CaTiSiO5 (C2/c): theory against experiment

### Volume
| source | value | notes |
|---|---|---|
| expt. | 11.43 Å³/atom | diffraction |
| expt. | 11.45 Å³/atom | diffraction |
| expt. | 11.49 Å³/atom | diffraction |
| expt. | 11.49 Å³/atom | diffraction |
| HSE06+D3 | 11.2 Å³/atom | calculated |
| r²SCAN | 11.51 Å³/atom | calculated |
| vdW-DF3-opt2 | 11.52 Å³/atom | calculated |
| PBEsol | 11.45 Å³/atom | calculated |
| MACE-MPA-0 (machine-learned potential) | 11.89 Å³/atom | calculated |
| r2SCAN+U | 11.53 Å³/atom | calculated |
| AM05 | 11.54 Å³/atom | calculated |
| BEEF-vdW | 11.9 Å³/atom | calculated |
| HSE06 | 11.51 Å³/atom | calculated |
| LDA | 11.08 Å³/atom | calculated |
| rigid-ion Morse (force field) | 11.69 Å³/atom | calculated |
| revPBE+D3 | 11.52 Å³/atom | calculated |
| PBE0 | 11.5 Å³/atom | calculated |
| PBE | 11.85 Å³/atom | calculated |

### Density
| source | value | notes |
|---|---|---|
| expt. | 3.53 g/cm³ | titanite, calculated from X-ray cell |
| r²SCAN | 3.54 g/cm³ | calculated |
| PBEsol | 3.528 g/cm³ | calculated |
| HSE06+D3 | 3.63 g/cm³ | calculated |
| PBE0 | 3.54 g/cm³ | calculated |
| PBE | 3.43 g/cm³ | calculated |
| HSE06 | 3.54 g/cm³ | calculated |
| r2SCAN+U | 3.53 g/cm³ | calculated |
| r2SCAN+rVV10 | 3.57 g/cm³ | calculated |

### Bulk modulus
| source | value | notes |
|---|---|---|
| expt. | 131.4 GPa | titanite A2/a, isothermal, high-pressure A2/a phase, fit to data above 3.6 GPa, K' fixed at 4, high-pressure X-ray diffraction |
| BLYP, Reuss's bound, as under hydrostatic pressure | 111 GPa | calculated |
| PBE0 | 136 GPa | calculated |
| PBEsol, Reuss's bound, as under hydrostatic pressure | 124 GPa | calculated |
| r2SCAN+rVV10 | 140 GPa | calculated |
| r²SCAN | 136 GPa | calculated |
| SCAN, Reuss's bound, as under hydrostatic pressure | 129 GPa | calculated |
| PBE+D3 | 128 GPa | calculated |
| LDA | 138 GPa | calculated |
| revPBE+D3 | 127 GPa | calculated |
| vdW-DF3-opt2, Reuss's bound, as under hydrostatic pressure | 125 GPa | calculated |
| PBEsol | 129 GPa | calculated |
| PBE | 121 GPa | calculated |
| r2SCAN+rVV10, Reuss's bound, as under hydrostatic pressure | 135 GPa | calculated |
| revPBE, Reuss's bound, as under hydrostatic pressure | 109 GPa | calculated |